Computed values

1. BiO₂ [I4₁/amd, No. 141]: MACE-MPA-0 (machine-learned potential) V/N 18 Å^3/atom [experiment: BiO2 (P21/m): volume = 23.80 Å³/atom (298 K, diffraction)]
2. BeCdSeTe [P4̄m2, No. 115]: PET-OMat-S (machine-learned potential) V/N 26 Å^3/atom